Simulation summary

Calculations on BaN6 [Fddd] with PBEsol yield a mean atomic volume of 16.9 Å³/atom.
With PET-OMAD-S+D3(BJ) (machine-learned potential), we obtain for Al4Se3S [Cm] a mean atomic volume of 22.6 Å³/atom.
With HSE06, we obtain for InFeB2O6 [R-3] (-1% uniaxial strain along [11-20]) (remark: not the ground state) a mean atomic volume of 9.7 Å³/atom.
Experimentally, LiO (P63/mmc) at ambient pressure has a volume of 8.47 Å³/atom (diffraction). Calculations on LiO (dilithium peroxide) [P-62m] (at a pressure of 6 GPa) with PBEsol yield a mean atomic volume of 7.6 Å³/atom.
In the lab, unstrained CdS (P63mc) shows a volume of 25.12 Å³/atom (diffraction). With Stillinger-Weber (force field), we obtain for greenockite (cadmium(II) sulfide) (uniaxial [1-100] strain of +1.5%) a mean atomic volume of 25.0 Å³/atom.
Calculations on TaP [I41md] with LDA yield a mean atomic volume of 15.1 Å³/atom.
With SevenNet-l3i5 (machine-learned potential), we obtain for In2GaAlAs3P [Cm] a mean atomic volume of 25.8 Å³/atom.
With PET-OMat-S (machine-learned potential), we obtain for Al3NPAs [Imm2] (uniaxial [010] strain of +1%) a mean atomic volume of 17.5 Å³/atom.